DFT results

DFT (r2SCAN) run on trigonal TaNbC(11-20) surface (P3m1), thickness t = 7.8 Å finished: nearest-neighbor distance averaged over all atoms = 2.119 Å, film thickness (nucleus to nucleus) = 6.130 Å, shortest interatomic distance d_min = 2.084 Å
DFT (PBEsol) run on tetragonal Ca2La2Ru (P4/mmm) finished: D(E) averaged from about 0.4 eV below to about 0.4 eV above E_F = 0.963 states/eV per atom
DFT (PBEsol) run on tetragonal Sr2Cu2CoO2S2 (I4/mmm), Zn_Cu center, 1/8 substitution finished: D(E) averaged from about 0.4 eV below to about 0.4 eV above E_F = 0.288 states/eV per atom, spin polarization P close to the Fermi level = -70.47 %, net spin magnetisation per cell = 7.335 μ_B, maximum local spin moment = 1.631 μ_B
DFT-LDA run on orthorhombic In3GaSb2As2 (Amm2) finished: volume per atom = 30.8 A^3/atom
DFT (r2SCAN) run on NbIn (I4/mmm), neutral N interstitial, 24-atom cell, Nb-rich finished: E_form = -0.84 eV
DFT (PBEsol) run on orthorhombic CdHg2SSe2(100) surface (Cmc21), thickness t = 12.8 Å finished: EA = 4.83 eV
r2SCAN+rVV10 run on CsCrSe2 (R-3m) finished: total magnetic moment per atom = 0.75 μ_B/atom
HSE12s run on orthorhombic RhPt2B(100) surface (Pmmn), thickness t = 5.6 Å finished: theoretical VBM–CBM gap = 0.00 eV
HISS run on Ba2UCu2S5 (C2/m), neutral Cu vacancy, 30-atom cell (remark: doubtful) finished: theoretical largest eigenvalue gap in the neighborhood of the Fermi level = 0.844 eV
hybrid DFT (HSE06) run on ringwoodite (dimagnesium silicate), Br_O center, 1/32 substitution finished: cell parameter a = 8.160 Å, average distance from the impurity site to its closest neighbour = 2.427 Å, atomic volume change ΔΩ/Ω_0 = 3.759 %
DFT (PBEsol) run on trigonal FeCo3Pd2(11-20) surface (P3m1), thickness t = 6.5 Å finished: E_surf = 2.22 J/m^2
r2SCAN+rVV10 run on orthorhombic InAu2Bi (Pmmn), neutral Au_Bi center, 32-site supercell, all Δμ = 0 relative to the elemental phases finished: E_form = 0.48 eV
r2SCAN+D3(BJ) run on stannite Cu2CdSiTe4 (I-42m), Mo_Cu center, 1/8 substitution (remark: doubtful: the moment doesn't fit the electron count, so bands are partly filled on this k-mesh) finished: net spin magnetisation per cell = 0.748 μ_B, maximum local spin moment = 0.414 μ_B
DFT (r2SCAN) run on orthorhombic MgHfPt2Bi2 (Fdd2), neutral Mg_Pt center, 24-site supercell, all Δμ = 0 relative to the elemental phases finished: E_form = 3.78 eV
DFT (r2SCAN) run on orthorhombic InGa2AsSb2(100) surface (Imm2), thickness t = 8.6 Å finished: theoretical VBM–CBM gap = 1.12 eV
hybrid DFT (HSE06) run on hexagonal lanthanum scandium oxide(11-20) surface (P-6m2), thickness t = 14.8 Å finished: theoretical VBM–CBM gap = 1.91 eV [experimental value: bulk LaScO3 (Pnma): band gap = 6.0 eV (onset of optical conductivity)]
PET-OMAD-S (machine-learned potential) run on Y2ZrAs3 (I4/mmm) finished: formation energy per atom = -1.44 eV per atom
optB86b-vdW run on LaYCo2 (Amm2) finished: D(E) averaged from about 0.2 eV below to about 0.2 eV above E_F = 1.032 states/eV per atom, Fermi velocity averaged over the Fermi surface = 1.727 10⁵ m/s
r2SCAN+rVV10 run on ilmenite-type nickel titanium oxide (remark: not the ground state; doubtful: it includes the strain energy of another functional's geometry) finished: formation energy per atom = -2.53 eV per atom [experimental value: formation enthalpy = -1202.4 kJ/mol (298 K)]
DFT (PBEsol) run on tetragonal LaFeSi3 (I4mm) finished: formation energy per atom = -0.68 eV per atom
DFT (PBEsol) run on orthorhombic Al8N2P4SbAs (Fmm2) finished: energy of mixing ΔE_mix (reference states: Al4NP2Sb and Al4NP2As, both in space group Pmm2) = 4.992 meV per atom
hybrid DFT (HSE06) run on tetragonal MgHfZrPd(110) surface (P4mm), thickness t = 11.5 Å (remark: doubtful: it includes the strain energy of another functional's geometry) finished: E_surf = 1.64 J/m^2
PET-MAD-S 1.6 (machine-learned potential) run on cubic ScRhZn4 (F-43m), neutral Rh_Zn center, 24-site supercell, all Δμ = 0 relative to the elemental phases finished: E_form = -0.37 eV
DFT (PBEsol) run on rhombohedral LuSF(11-20) surface (R-3m), thickness t = 5.8 Å finished: theoretical VBM–CBM gap = 2.22 eV
DFT (r2SCAN) run on HfTaNb (P3m1), V substituting for Nb, 1 in 9 finished: cell parameter a = 4.719 Å, c = 2.973 Å, average distance from the impurity site to the 14 nearest atoms = 3.111 Å, atomic volume change ΔΩ/Ω_0 = -0.754 %
DFT (PBEsol) run on trigonal URuSn (P31m) finished: cell parameter a = 7.225 Å, c = 3.957 Å
DFT (PBEsol) run on TaMo (I4/mmm), (110) surface, 8.0 Å film finished: E_surf = 3.51 J/m^2
DFT (PBEsol) run on Cu2ZnGeTe4 (I-4), Sc substituting for Cu (site 2 of 2), 1 in 8 finished: substitution energy = -1.07 eV
DFT (PBEsol) run on orthorhombic LaScHfPt2 (F222) finished: Debye temperature from elastic wave velocities = 193.9 K
hybrid DFT (HSE06) run on triclinic CdHg2SeO6 (P-1) finished: cell parameter a = 6.904 Å, unit-cell edge length b = 7.218 Å, c = 7.651 Å [experimental value: a = 6.91, b = 7.179, c = 7.456 Å (diffraction, on the paper's own axes)]
DFT (r2SCAN) run on trigonal Mg3Y3Ag2Zn (P31m), neutral Mg_Ag center, 27-site supercell, all Δμ = 0 relative to the elemental phases finished: E_form = 0.90 eV
DFT-LDA run on tetragonal CsAgCl2 (P4/nmm), neutral Cu_i center, cell size N_atoms = 32 (remark: doubtful) finished: net spin magnetisation per cell = 0.001 μ_B, maximum local spin moment = 0.000 μ_B